Simulation summary

## Bi$_2$SeTe$_2$, 2D sheet, -0.75% equibiaxial in-plane strain
DFT-LDA results
average nearest-neighbor distance: 3.003 Å
thickness between the outermost atoms: 7.217 Å
shortest Se nearest-neighbour distance: 3.038 Å
longest Se bond length in the first coordination shell: 3.038 Å

## NaSn3 (space group Pm-3m), +2.4% uniaxial strain along [001]
GGA-PBEsol results
atomic volume: 25.7 Å3/atom

## Ba2PbRuO6 (space group C2/m)
revTPSS results
net magnetic moment μ: 0.19 μB per atom

## Ag$_3$O$_4$V (space group C2/c)
r²SCAN results
shortest Ag nearest-neighbour distance: 2.158 Å

## AlGa$_2$Sb$_3$ (space group P3m1)
r²SCAN results
theoretical band-gap energy: 0.67 eV

## AsI$_3$ (space group R$\bar{3}$), at p = 4 GPa
DFT-LDA results
remark: without LO-TO splitting
ω$_{max}$(Γ): 217 cm-1
experiment: AsI3 (R-3) at ambient pressure: highest zone-centre phonon 216 cm⁻¹ (solid-state vibrational spectra)

## As$_2$Cl$_2$FeNb (space group P$\bar{6}$m2), under biaxial strain of +1% in the (0001) plane
PBE+D3(BJ) results
lattice parameter a: 3.118 Å
c: 12.82 Å
ρ: 5.683 g/cm³
average nearest-neighbor distance: 2.464 Å
shortest As nearest-neighbour distance: 2.403 Å
longest As bond length in the first coordination shell: 2.403 Å

## GeSSe (space group P$\bar{3}$m1)
PBE+D3(BJ) results
lowest ω$_{opt}$(Γ) (< 0 if imaginary): 28.74 cm-1

## Cu$_{10}$LaNa (space group P6/mmm), lattice parameters set to NaLaPd$_{10}$ values
GGA-PBE results
density of states within about 0.4 eV of the Fermi energy: 0.434 states/eV per atom

## MnPTe3, sheet
HSE results
net magnetic moment μ: 0.96 μB per atom

## SnSiO4 (space group Cmmm), -1% uniaxial strain along [100]
MACE-MPA-0 (machine-learned potential) results
atomic volume: 10.2 Å3/atom

## Al$_5$NP$_4$ (space group R3m)
MACE-MPA-0 (machine-learned potential) results
lowest ω$_{opt}$(Γ) (< 0 if imaginary): 72.36 cm-1

## MgN$_2$Si (space group R3m), (0001) biaxial strain, ε$_∥$ = +3%, ε$_⊥$ = 0
GGA-PBE results
remark: doubtful
static dielectric constant κ: 10.8
experiment: unstrained MgN2Si (Pna21): static permittivity 9.5 (powder)

## CoNiO$_2$ (space group P2/m)
GGA-PBE results
net magnetic moment μ: 0.00 μB per atom

## LaNbO$_4$ (space group Cmmm)
GGA-PBEsol results
theoretical band-gap energy: 1.95 eV
experiment: LaNbO4 (C2/c): optical gap 4.35 eV (from a fit that allows for excitons, at an unstated temperature, by diffuse reflectance, on a powder)

## cubic Mg$_2$Sn, lattice parameters set to Mg$_2$Pb values
GGA-PBEsol results
remark: without LO-TO splitting
ω$_{max}$(Γ): 204 cm-1
experiment: unstrained Mg2Sn (antifluorite, Fm-3m): highest zone-centre phonon 221 cm⁻¹ (ceramic, 300 K, Raman spectroscopy)

## SrNiSnH (space group P4/nmm), +2.4% biaxial strain in the (100) plane
DFT-LDA results
theoretical band-gap energy: 0.00 eV

## CsCl-type HgLu
PBE+D3 results
atomic volume: 23.7 Å3/atom
experiment: volume 23.46 Å³/atom (diffraction)

## Hf3TiW8 (space group R3m), +0.8% uniaxial strain along [0001]
GGA-PBE results
density of states within about 0.4 eV of the Fermi energy: 0.476 states/eV per atom
energy difference ΔE with respect to the unstrained lattice: 0.915 meV atom⁻¹
applied uniaxial stress (σ > 0 for tension): 2.164 GPa

## cubic HfO$_3$Pb (space group Pm$\bar{3}$m)
PET-OMAD-S (machine-learned potential) results
longitudinal wave speed c$_L$ in a polycrystal: 5.279 km/s
speed of sound (shear waves, polycrystal): 2.902 km/s
Debye temperature from elastic constants: 400.8 K

## NiAs-type ScTe (space group P63/mmc), +1% biaxial strain in the (0001) plane
PET-OMat-S (machine-learned potential) results
energy difference ΔE with respect to the unstrained lattice: 1.014 meV atom⁻¹
average in-plane stress (tensile positive): 0.638 GPa

## Co2FeAl (space group Fm-3m)
WC results
average v$_F$: 6.185 10⁵ m/s
largest local magnetic moment (spin contribution): 2.758 μ_B
experiment: CoFe0.5Al0.5 (Pm-3m): ordered moment 2.68 μB (film, 10 nm, for Fe, 300 K, XMCD sum rules)

## 1T-S$_2$Ti, under biaxial strain of -1% in the (0001) plane
rev-vdW-DF2 results
atomic volume: 18.4 Å3/atom
experiment: unstrained S2Ti (P-3m1): volume 19.14 Å³/atom (diffraction)

## Mg$_2$O$_3$Zn (space group P$\bar{3}$m1), under biaxial strain of +2% in the (0001) plane
HSE03 results
theoretical E$_g$ (direct): 4.583 eV

## Sr2AlTaO6 (space group P4/mmm), +0.5% uniaxial strain along [100]
GGA-PBE results
theoretical band-gap energy: 1.11 eV

## In3AsSb2 (space group I-4m2)
r2SCAN+D3(BJ) results
formation energy from the elements: -0.24 eV per atom

## wurtzite AlP (space group P6$_3$mc), +1% uniaxial deformation along [1$\bar{1}$00]
PET-OMAD-S (machine-learned potential) results
atomic volume: 20.6 Å3/atom

## HgK$_2$O$_2$ (space group I4/mmm)
HSE results
theoretical band-gap energy: 3.54 eV

## Ba$_2$O$_6$SnTi (space group Pmm2), (010) biaxial strain, ε$_∥$ = +1%, ε$_⊥$ = 0
GGA-PBEsol results
energy difference ΔE with respect to the unstrained lattice: 2.376 meV atom⁻¹
average in-plane stress (tensile positive): 3.107 GPa

## GaNb$_8$Ni$_2$Si (space group P422)
GGA-PBEsol results
formation energy from the elements: -0.31 eV per atom

## YNbCS (space group R3m), at 1.5 GPa
r²SCAN results
relative change in volume ΔV/V$_0$: -0.973 %

## Cr$_2$MoN$_4$Nb (space group P3m1), under biaxial strain of +1.5% in the (0001) plane
GGA-PBE results
theoretical band-gap energy: 0.00 eV